DFT results

Task: estimate the optB86b-vdW result for neutral antisite arsenic on the gallium sublattice (AsGa) (site 4 of 4) in ordered Ga$_{0.8}$Al$_{0.2}$As (Cm, monoclinic) (calculated in a cell of 30 atoms).
Answer: theoretical widest gap near the Fermi level 0.477 eV and theoretical gap between filled and empty levels 0.477 eV
As measured, Ga0.8Al0.2As (alloy, F-43m) has a band gap of 1.7 eV (film, host layers of quantum well solar cell).

Q: What does r²SCANh give for MgAs4 (P21/c)?
A: The median energy of the optical transitions is 4.409 eV.

Q: What does r²SCAN give for a neutral vacant titanium site (VTi) (site 2 of 4) in Ti$_6$InBi (Amm2, orthorhombic) (calculated in a cell of 32 atoms)?
A: The mean outward shift of the defect site's first shell of neighbours is -0.023 Å and the largest shift of a host atom is 0.102 Å.

Q: What does GGA-PBEsol give for an ordered Mg$_{0.5}$Cd$_{0.5}$Te(010) slab (Cm, monoclinic) (11.4 Å thin film)?
A: The surface energy is 0.32 J/m2.

Q: What does r²SCAN give for Li2GeZrSe4 (#10)?
A: The lattice constant a is 6.703 Å, the lattice constant b is 3.897 Å, the lattice constant c is 6.857 Å and the β of the conventional cell is 109.0 °.

Task: estimate the AK13 result for a palladium atom occupying a hafnium lattice site (PdHf) in cubic Hf$_3$N$_4$ (16.7% Pd doping).
Answer: theoretical widest gap near the Fermi level 0.476 eV and theoretical gap between filled and empty levels 0.333 eV
In the lab, undoped Hf3N4 (I-43d) shows a band gap of 1.8 eV (at an unstated temperature, by x-ray absorption and emission).

Q: What does Hartree-Fock give for Sb$_2$ScAlO$_6$ (R3m, rhombohedral)?
A: The energy of mixing from SbAlO3 and SbScO3 in the R3m structure is 27.90 meV/atom.

Q: What does DFT-LDA give for rock-salt InP (Fm-3m)?
A: The density of states within about 0.4 eV of the Fermi level is 0.471 states/eV per atom.